orthorhombic sodium manganese fluoride NaMnF<sub>3</sub> [Pnma] was studied in r²SCAN0, where its formation energy equals -3.13 eV/atom.
Within DFT (LDA), monoclinic potassium copper gallium selenide K<sub>2</sub>CuGa<sub>3</sub>Se<sub>6</sub> [C2/c] is found to have a formation energy of -0.79 eV/atom.
Experimentally, Bi2O2Se (I4/mmm) has an electronic permittivity of 13.3 (single crystal, in the basal plane, infrared reflectivity fit). Within r²SCAN with spin-orbit coupling, tetragonal Bi<sub>2</sub>O<sub>2</sub>Se [I4/mmm] (using the r²SCAN-relaxed structure) (remark: by independent particles and with the shift to HSE06's gap) is found to have an electronic permittivity of 11.6.
When CaZnOS (P63mc) is measured, a = 3.757, c = 11.404 Å. Within rev-vdW-DF2, hexagonal CaZnOS [P6<sub>3</sub>mc] is found to have a lattice constant a of 3.748 Å and a lattice constant c of 11.357 Å.
Within BEEF-vdW, YNiSb [F-43m] is found to have a formation energy of -0.88 eV/atom.
Experiment gives Pb7Bi4Se13 (C2/m) a = 13.991, b = 4.262, c = 23.432 Å (300 K, on the paper's own axes). monoclinic lead bismuth selenide Pb<sub>7</sub>Bi<sub>4</sub>Se<sub>13</sub> [C2/m] was studied in AM05, where its lattice constant a equals 14.078 Å, its lattice constant b equals 4.217 Å, its lattice constant c equals 23.634 Å and its cell angle β equals 96.68 degrees.
In the lab, CaH2 (Pnma) shows a volume of 12.25 Å³/atom (150 K, diffraction). Within vdW-DF3-opt2, cotunnite-type CaH<sub>2</sub> is found to have a volume of 11.5 Å³/atom.
In the lab, CaWO4 (I41/a) shows a bulk modulus of 77.28 GPa (tetragonal, 295 K, adiabatic, Hill average of single-crystal elastic constants). scheelite-type CaWO<sub>4</sub> was studied in PBE0, where its bulk modulus equals 78 GPa.
Within PBE0, orthorhombic La-Ni compound La<sub>3</sub>Ni [Pnma] is found to have a volume of 31.0 Å³/atom.
Measurements on SmScO3 (Pnma) find a = 5.762, b = 7.967, c = 5.534 Å (diffraction, on the paper's own axes). Within HSE06+D3, orthorhombic perovskite SmScO<sub>3</sub> is found to have a lattice constant a of 5.721 Å, a lattice constant b of 7.881 Å and a lattice constant c of 5.462 Å.
As measured, TlSbS2 (P-1) has a = 6.123, b = 6.293, c = 11.838 Å (on the paper's own axes). triclinic TlSbS<sub>2</sub> was studied in r²SCAN+D4, where its lattice constant a equals 6.213 Å, its lattice constant b equals 6.404 Å, its lattice constant c equals 11.885 Å, its cell angle α equals 100.67 degrees, its cell angle β equals 98.66 degrees and its cell angle γ equals 104.28 degrees.
As measured, HgSe (F-43m) has a zone-centre TO phonon of 121 cm⁻¹ (cubic). tiemannite (HgSe) was studied in HSE06+D3, where its TO phonon at Γ equals 133 cm⁻¹.